Computed values

DD-r2SCANH with spin-orbit coupling gives Rb2Li2HfSe4 in C2/m an offset of the lowest direct gap above the band gap computed with DD-r²SCANH of 0.00 eV. PBEsol gives hexagonal PbPd in P6_3/mmc a calculated band gap E_g of 0.00 eV. r2SCAN+rVV10 gives tetragonal AlGaCdTe4 in I-4 a CBM effective mass of 0.34 m_e. r2SCAN gives hexagonal MgLi2Si in P-6m2 an average volume per atom of 17.3 Å3/atom. r2SCAN predicts that Nb2Pd in P-3m1 has a crystal density of 9.53 g/cm^3, an energy above the lowest-energy combination of other phases of 299 meV/atom, a cohesive energy of 5.60 eV/atom and a N(E_F) of 1.49 per eV per atom. r2SCAN+rVV10 predicts that T2-Al2MgC2 in P-3m1 has an average volume per atom of 11.3 Å3/atom. Measurements on it find a volume of 11.49 Å³/atom (298 K, diffraction). r2SCAN with the coupling to phonons predicts that tetragonal Ru4La2BP3 in P4mm has an electronic heat capacity coefficient γ_el (r2SCAN functional) of 19.43 mJ/(mol K²). r2SCAN+rVV10 gives triclinic Hg2MoO4·H2O in P1 a crystal density of 6.63 g/cm^3, an energy above the lowest-energy combination of other phases of 44 meV/atom and a cohesive energy of 3.90 eV/atom. r2SCAN gives AlB2-type HfB2 a net spin moment of 0.00 Bohr magnetons per atom. r2SCAN+rVV10 gives orthorhombic KPH2S4 in Fdd2 a calculated band gap E_g of 3.11 eV. r2SCAN predicts that rhombohedral Bi3Pb4Rb in R-3m has a net spin moment of 0.00 Bohr magnetons per atom. HSE06+D3 gives trigonal SnBr2 in P-3m1 a formation energy of -0.77 eV/atom. In the lab, SnBr2 (Pnma) shows a formation enthalpy of -63.6 kcal/mol, or -0.919 eV/atom (single crystal, 298 K).